* barium aluminum niobate (space group Fm-3m): SCAN+rVV10 (remark: doubtful) conduction-band effective mass 1.05 m_e
* NaNbO2 (space group P63/mmc): PBEsol ΔE_f -2.36 eV/atom
* ordered InAs₀.₂Sb₀.₈ (space group I-4): r²SCAN (remark: without LO-TO splitting) ω_max(Γ) 203 cm^-1
* D019 Fe3Sn (space group P63/mmc): PBEsol+SOC total magnetic moment per atom 1.75 μB/atom [lab value: net moment 1.7 μB/atom (at 2 K, by SQUID magnetometry, on a single crystal)]
* zinc tin telluride (Zn₂SnTe₄) (space group I-4): r²SCAN lowest optical phonon frequency at Γ (imaginary shown as negative) 54.08 cm^-1
* magnesium gold fluoride (MgAu₂F₈) (space group C2/m), -4.5% (001) biaxial strain, out-of-plane dimension fixed: HSE06+D3(BJ) (remark: without LO-TO splitting) ω_max(Γ) 692 cm^-1
* intermetallic YNiAl₂ (space group P4/mmm): HSE12s average DOS within approximately ±0.4 eV of the Fermi level 0.505 states/eV per atom
* AlB2-type niobium diboride, +1.6% (10-10) biaxial strain, out-of-plane dimension fixed: r²SCAN average DOS within approximately ±0.2 eV of the Fermi level 0.347 states/eV per atom, average Fermi velocity 8.233 10⁵ m/s, energy relative to the unstrained structure 10.19 meV per atom, average in-plane normal stress (+ tensile, − compressive) 10.66 GPa
* Sn₃Se₄Te₂ (space group P3m1): rVV10 average DOS within approximately ±0.2 eV of the Fermi level 0.397 states/eV per atom, G_VRH 7.80 GPa, VRH-averaged elastic modulus E 21.36 GPa, elastic stiffness constant C11 61.97 GPa, elastic stiffness constant C12 27.82 GPa, elastic stiffness constant C13 28.18 GPa
* niobium molybdenum silicide (NbMo₄Si) (space group Amm2): PBEsol average DOS within approximately ±0.4 eV of the Fermi level 0.769 states/eV per atom, G_VRH 76.93 GPa, VRH-averaged elastic modulus E 209.0 GPa, highest zone-center phonon frequency of the computed cell 308.4 cm^-1, mixing enthalpy with respect to Cmmm Nb₅Si and Cmmm Mo₅Si -25.12 meV per atom, Poisson's ratio (Voigt–Reuss–Hill average) 0.359
* 3R-tungsten disulfide, shear strain of +4.5% between the [1-100] and [11-20] directions: r2SCAN+D3(BJ) (remark: without LO-TO splitting) ω_max(Γ) 439 cm^-1 [lab value: unstrained WS2 (P63/mmc): highest zone-centre phonon 438.3 cm⁻¹ (powder, 300 K, infrared reflectance)]
* magnesium cadmium zinc oxide (Mg₂CdZnO₄) (space group P-4m2), uniaxially strained by +1% along [001]: r²SCAN energy relative to the unstrained structure 0.199 meV per atom, axial stress under uniaxial loading (tensile positive) 0.511 GPa